- NbIr2Al3 (P4/mmm): GGA-PBEsol E_form -0.74 eV atom⁻¹
- SrCuAs (P4/nmm): GGA-PBEsol C44 35.05 GPa, νH 0.249, longitudinal acoustic velocity (polycrystalline average) 4.178 km s⁻¹, vt (polycrystal) 2.417 km s⁻¹, θD from the mean sound velocity 288.2 K
- ordered BiSb2O4Br0.5Cl0.5 (I4/mmm), on the lattice of In2Sb4O8BrCl: r²SCAN calculated band gap Eg 1.11 eV
- Ce2Pt4ZnAl3 (P-4m2): GGA-PBEsol volumetric mass density 10.94 g/cm³, average distance from each atom to its closest neighbor 2.621 Å, unit-cell parameter a 4.118 Å, lattice constant c 10.81 Å, d_avg (Al site to first-shell neighbours) 2.510 Å
- Sb2Al2NAs3 (P-4m2): HSE06 electronic density of states near the Fermi level (within about 0.2 eV) 0.326 states/eV per atom
- KYZnCl6 (P312): GGA-PBEsol G_Hill 7.01 GPa, VRH Young's modulus 18.52 GPa, C11 38.24 GPa, C12 19.75 GPa, C13 12.06 GPa
- D019 Fe3Ga, -2% uniaxial strain along [0001]: CHGNet 0.3.0 (machine-learned potential) atomic volume 12.0 Å3/atom; vs experiment: unstrained Fe3Ga (Pm-3m): volume = 12.67 Å³/atom (diffraction)
- Pt5Ag3 (Amm2), +0.5% biaxial strain in the (001) plane: PET-OMat-S (machine-learned potential) atomic volume 16.3 Å3/atom
- Ti4AsSb2Bi (P2/m): GGA-PBEsol Ti-site bond length averaged over the 6 nearest neighbours 2.740 Å
- AgSe2O5 (C2/c), -4.5% biaxial strain in the (001) plane: rev-vdW-DF2 energy difference ΔE with respect to the unstrained lattice 13.48 meV/atom, avg. in-plane stress (+ = tension) -2.972 GPa
- GdOH (R-3m), on the lattice of AcOH: RS-DDH calculated band gap Eg 4.41 eV
- β-magnesium molybdate (C2/m), -2.25% biaxial strain in the (001) plane, other dimensions held: GGA-PBEsol calculated band gap Eg 3.60 eV; vs experiment: unstrained MgMoO4 (C2/m): band gap = 4.97 eV (single crystal, optical absorption edge)
- C6H6IP (P21/m), -0.8% uniaxial strain along [010]: r²SCAN+D3(BJ) energy difference ΔE with respect to the unstrained lattice 0.054 meV/atom, uniaxial stress σ (positive in tension) -0.124 GPa
- Ag2CoNiAl4 (P4mm): PET-OMat-S (machine-learned potential) lowest Γ-point phonon frequency excluding acoustic modes (imaginary reported as negative) 47.91 1/cm
- C7H7FO4 (P-1): rVV10 (remark: doubtful) reciprocal of the direction-averaged inverse hole effective mass 2.779 m0
- C6H28N6S6Pb2 (P-1): GGA-PBEsol E_form -0.27 eV atom⁻¹
- WNi3 (Pm-3n): TASK electronic density of states near the Fermi level (within about 0.2 eV) 0.204 states/eV per atom
- C50H56F4N4S2 (P-1): LDA (remark: doubtful) reciprocal of the direction-averaged inverse hole effective mass 4.246 m0
- LaClAt2 (R3m): r²SCAN+D3(BJ) atomic volume 39.6 Å3/atom
- Pb3Se4 (C2/m): PET-OMAD-S (machine-learned potential) atomic volume 29.6 Å3/atom
- Hf2Mn3Ga (R-3m), at 5 GPa: TM electronic density of states near the Fermi level (within about 0.2 eV) 0.846 states/eV per atom
- VNiGe (P4/nmm): MACE-MPA-0 (machine-learned potential) E_form -0.31 eV atom⁻¹
- CdIn3Ir4Rh4Al4 (P-43m): GGA-PBEsol electronic density of states near the Fermi level (within about 0.4 eV) 0.348 states/eV per atom
- nickel pyrovanadate (C2/c): HSE06 (remark: not the ground state) maximum local spin moment 1.732 μ_B
- Cs4CdSc2Cl12 (R-3m): DD-r²SCANH calculated smallest direct gap 6.728 eV
- Fe3Co3Pt2 (Pmm2): GGA-PBEsol magnetic moment per atom 1.66 μB/atom
- IrCo3Ni (Imm2), +2% biaxial strain in the (010) plane, other dimensions held: HSE06 magnetic moment per atom 0.00 μB/atom
- ordered Cs0.5Rb0.5LaO2 (P-6m2): MACE-MPA-0 (machine-learned potential) G_Hill 30.43 GPa, VRH Young's modulus 78.45 GPa, C11 143.0 GPa, C12 52.43 GPa, C13 24.24 GPa, C33 92.32 GPa
- ordered Si0.5Sn0.5 (P3m1): GGA-PBEsol E_form 0.13 eV atom⁻¹
- ilmenite-type magnesium metagermanate: HSE06 electron effective mass 0.35 m0
- Fe6CoNi3 (P4mm): GGA-PBEsol unit-cell parameter a 2.451 Å, lattice constant c 18.06 Å, volumetric mass density 8.731 g/cm³, average distance from each atom to its closest neighbor 2.451 Å
- Be4OsGe (F-43m): r²SCAN calculated band gap Eg 0.00 eV